Calculated properties

Q: What does r2SCAN+SOC give for In3Ga2As2P3 (R3m)?
A: The volume is 24.6 Å³/atom.

Task: estimate the HSE06 result for La3Ti3Al2C2 (Fmmm).
Answer: density of states within about 0.4 eV of the Fermi level 0.601 states/eV per atom, shear modulus (Hill average) 54.71 GPa, Young's modulus (Hill average) 136.5 GPa, highest zone-centre vibration of the computed cell 519.0 cm⁻¹, Poisson's ratio (Hill average) 0.247 and longitudinal speed of sound in a polycrystal 5.650 km/s

Q: What does r²SCAN give for CsInTe2 (C2)?
A: The volume is 52.4 Å³/atom.
In experiments on CsInTe2 (C2/c), the volume is 42.56 Å³/atom (293 K, diffraction).

Task: estimate the HSE06 result for HfF4 (Fdd2).
Answer: computed band gap 9.09 eV